Calculated properties

| Compound | Space group | System | Method | Average volume per atom [Å³ per atom] | experimental value |
|---|---|---|---|---|---|
| Cr6Cu2CN | Fm-3m | - | PBE | 11 | - |
| orthorhombic germanium(II) sulfide | Pnma | +1% uniaxial strain along [001] | LDA | 19 | unstrained GeS (Pnma): volume 20.48 Å³/atom (diffraction) |
| HfPtSe2Te2 | Pm | - | PBE+D3(BJ) | 24 | - |
| HfGeSi2O8 | Imm2 | -1% biaxial strain in the (001) plane | PBEsol | 9 | - |
| ordered Sn0.5Ge0.25Si0.25O2 | C2 | -0.75% biaxial strain in the (100) plane | PBEsol | 16 | - |
| Cd2OS | P3m1 | +2.4% biaxial strain in the (0001) plane | PBEsol | 20 | - |
| CsSnI2Br | P4/mmm | +1.6% biaxial strain in the (001) plane | revPBE | 51 | - |
| aluminum orthotantalate (AlTaO4) | C2/m | - | PBE | 12 | volume 11.73 Å³/atom (diffraction) |